First-principles data

As measured, In2O3 (Ia-3) has a volume of 12.94 Å³/atom (diffraction). When cubic In2O3 is calculated with GGA-PBEsol, the V/N is 13.1 A^3/atom. When TiPdAl (P6_3/mmc) is calculated with r²SCAN, the V/N is 15.2 A^3/atom. When CuAuZnPbSe4 (I-4) is calculated with HSE, the ΔH_f is -0.33 eV atom⁻¹. When ordered Cd0.625Hg0.375S (P3m1) (ε_biax = -1% in the (0001) plane) is calculated with r²SCAN+D3(BJ)-ATM+SOC, the calculated VBM–CBM gap is 0.63 eV.